Within r2SCAN+rVV10, K2NbO2N (Cmc2_1) is found to have a crystal density of 3.03 g/cm^3 and a cohesive energy per atom of 5.13 eV atom⁻¹.

Within DD-r2SCANH, 2H-AlP is found to have a calculated bandgap energy of 2.97 eV. Measurements on AlP (F-43m) find a band gap of 2.5 eV (300 K).

MgInCl3 (Pnma) (gap: G0W0, wavelength: 230, thickness: 500) was studied in r2SCAN+rVV10 with independent particles and G0W0's gap, where its variation of the optical absorption onset with polarisation equals 1.19 eV, its absorption coefficient at 230 nm equals 16.74 per μm, its ion-clamped dielectric constant within the independent-particle approximation (IPA) equals 3.72 and its Abbe number equals 22.5.

Within DFT (r2SCAN), MgIn2 (I4/mmm) is found to have a crystal density of 5.88 g/cm^3, a formation energy with respect to competing phases of 35 meV/atom, a cohesive energy per atom of 2.24 eV atom⁻¹ and a Fermi-level density of states of 0.39 per eV per atom.

Within DFT (r2SCAN), BaCoIO6 (P312) is found to have a maximum electromechanical coupling coefficient k_t² of 0.4 %, a maximum longitudinal piezoelectric coefficient d33 of 3.3 pC/N, a maximum longitudinal piezoelectric stress coefficient of 0.29 C/m², a largest transverse piezoelectric stress coefficient e31,f of a film clamped in plane of 0.48 C/m², a maximum piezoelectric voltage constant g33 of 35.9 mV m/N and a (e31,f²/ε)_max of 2.5 GPa.

Within r2SCAN+rVV10, CdSiP2 (I-42d) is found to have a crystal density of 3.99 g/cm^3, a formation energy with respect to competing phases of -121 meV/atom and a cohesive energy per atom of 3.59 eV atom⁻¹. In experiments on it, the density is 4 g/cm³ (chalcopyrite).

Within hybrid DFT (HSE06), Li2HfCl6 (C2/m) is found to have a calculated minimum direct band gap of 5.43 eV.

CsRbBr4Cl2 (Pmn21) (no spin) was studied in r2SCAN+rVV10, where its crystal density equals 3.65 g/cm^3 and its cohesive energy per atom equals 2.45 eV atom⁻¹.

Within r2SCAN+rVV10, from the Fermi surface, LuRh3B2 (P6/mmm) is found to have an average plasma frequency of 4.92 eV.

K2Hf2P3F (R-3m) was studied in DFT (r2SCAN), where its magnetization M equals 0.00 μ_B/atom.

LiSb5S8 (C2/m) was studied in a learned potential, harmonic, on a structure that the potential relaxed and DFT didn't, where its lowest Γ-point optical phonon frequency from a machine-learned potential (negative if imaginary) equals -45 cm⁻¹, its highest Γ-point phonon frequency without LO-TO splitting (machine-learning potential) equals 418 cm⁻¹, its MLIP-predicted frequency of the softest cell-doubling mode (negative for an unstable mode) equals -104 cm⁻¹, its imaginary soft-mode frequency from an ML potential (most negative value, 0 if none) equals -104 cm⁻¹ and its MLIP maximum phonon frequency equals 430 cm⁻¹.

Within hybrid DFT (HSE06), Cs2BiCuBr6 (Fm-3m) is found to have a calculated bandgap energy of 1.61 eV.

pyrochlore Tl2Mn2O7 was studied in hybrid DFT (HSE06), where its calculated minimum direct band gap equals 1.89 eV and its crystal density equals 8.75 g/cm^3.

AgSbSe2 (R-3m) was studied in hybrid DFT (HSE06), where its magnetization M equals 0.00 μ_B/atom.

Within DFT (PBEsol), LiSn (P4/mmm) is found to have an electron-phonon-coupling-weighted log-average phonon energy of 11.6 meV, a London penetration depth λL in the clean limit of 28 nm, a ξ_clean of 817 nm, a superconducting gap variation over the Fermi surface of 29 % and a λ × mean-squared phonon energy of 151 meV².

Within DFT (r2SCAN), CsRb(N3)2 (R-3m) is found to have an atomic volume of 25.7 A^3/atom.

Within DFT (r2SCAN), PbPd2Te6 (P-3m1) is found to have a ΔHf of -0.26 eV atom⁻¹.

BaTi3O6 (C2/m) was studied in r2SCAN+rVV10, where its crystal density equals 4.37 g/cm^3 and its cohesive energy per atom equals 6.69 eV atom⁻¹.

Within phonons alone in r2SCAN, at 300 K, CsPd2As2 (C2/m) is found to have a r2SCAN electron mean free path at 300 K of 5.8 nm.

Within DFT (PBEsol), HfTiGa2 (P4/mmm) is found to have a lowest principal resistivity ρ_min at 300 K (phonon scattering only) of 16.59 uOhm cm, an electrical resistivity anisotropy ratio (max/min) of 2.02, a phonon contribution to the electrical resistivity at 77 K (Ziman formula) of 3.37 uOhm cm, a temperature coefficient of resistivity (TCR) due to electron-phonon scattering at 300 K of 0.36 % per K, a τ_Drude(300 K) of 8.9 fs and a plasma frequency (PBEsol) of 5.26 eV.

Na3As (P6_3/mmc) was studied in r2SCAN+rVV10, where its atomic volume equals 24.4 A^3/atom. Experimentally, Na3As (P63/mmc) has a volume of 25.17 Å³/atom (diffraction).

SrCuScSe3 (Cmcm) was studied in an independent-particle absorption spectrum (r2SCAN, shifted to HSE06's gap), where its ion-clamped dielectric constant within the independent-particle approximation (IPA) equals 7.26, its static birefringence Δn (IPA) equals 0.151, its index of refraction n(λ → ∞) at the independent-particle level equals 2.69, its variation of the optical absorption onset with polarisation equals 0.72 eV and its calculated absorption onset relative to the band gap equals 0.35 eV.

Within full matrix elements in PBEsol, on HSE06's bands, 6H-PbI2 (P3m1) is found to have an electron mobility calculated with full electron–phonon matrix elements of 40 cm²/Vs.

Within DFT (r2SCAN), NdNi2As2 (P4/nmm) is found to have a ΔHf of -0.90 eV atom⁻¹.

KNbB2O6 (Cc) was studied in r2SCAN+rVV10, where its crystal density equals 3.23 g/cm^3, its formation energy with respect to competing phases equals 27 meV/atom and its cohesive energy per atom equals 6.46 eV atom⁻¹.

Within r2SCAN+rVV10, BaAgP (P6_3/mmc) is found to have an electron band mass of 0.52 m₀.

Within r2SCAN, of the electrons alone, at long wavelengths, NaSr3TaO6 (R-3c) is found to have a refractive index n of 1.906 and a birefringence δ of 0.038.

Ca2RhAg (Fm-3m) was studied in DFT (r2SCAN), where its magnetization M equals 0.00 μ_B/atom.

NdTbO3 (P3m1) was studied in DFT (r2SCAN) (remark: 4f moments left out), where its magnetization M equals 0.00 μ_B/atom.

GaSbO4 (I4_1md) was studied in r2SCAN+rVV10, where its crystal density equals 6.62 g/cm^3, its formation energy with respect to competing phases equals -106 meV/atom and its cohesive energy per atom equals 4.74 eV atom⁻¹. When GaSbO4 (tetragonal, P42/mnm) is measured, the density is 6.57 g/cm³.

Within DFT (r2SCAN), MgZnAl (Amm2) is found to have a ΔHf of -0.08 eV atom⁻¹.

Sr2Pd2GeP (P-6m2) was studied in the learned potential PET-MAD, at its own relaxed structure and not DFT's, where its volume after relaxation with a machine learning potential equals 23.36 A^3/atom, its MLFF-predicted E_form after MLFF relaxation equals -0.947 eV atom⁻¹ and its ML-potential decomposition energy (negative if stable, all structures relaxed with the same potential) equals 16 meV/atom.